DFT results

| Formula | Space group | System | lab value | Functional | Remark | V/N [Å³/atom] |
|---|---|---|---|---|---|---|
| AgGa₄ | P6̄m2 | - | - | DFT (LDA) | - | 17 |
| NbSe₂F | Amm2 | - | - | DFT-PBEsol | - | 27 |
| alpha-Zr | - | - | volume 23.28 Å³/atom (diffraction) | EAM (force field) | - | 23 |
| La₂O₂Se | P3̄m1 | under uniaxial strain of -2% in the [0001] direction | unstrained La2O2Se (P-3m1): volume 20.44 Å³/atom (diffraction) | PET-OMat-S (machine-learned potential) | - | 21 |
| Ba2PbSnO6 | Fm-3m | - | - | WC | - | 15 |
| hexagonal Ni₂Si | - | at p = 6 GPa | Ni2Si (P63/mmc) at ambient pressure: volume 10.22 Å³/atom (diffraction) | DFT-r2SCAN | - | 10 |
| Ru | - | - | volume 13.55 Å³/atom (diffraction) | GFN1-xTB (tight binding) | - | 14 |
| NiPS₃ | C2/m | under uniaxial strain of +1% in the [100] direction | - | vdW-DF-cx | not the ground state; doubtful | 18 |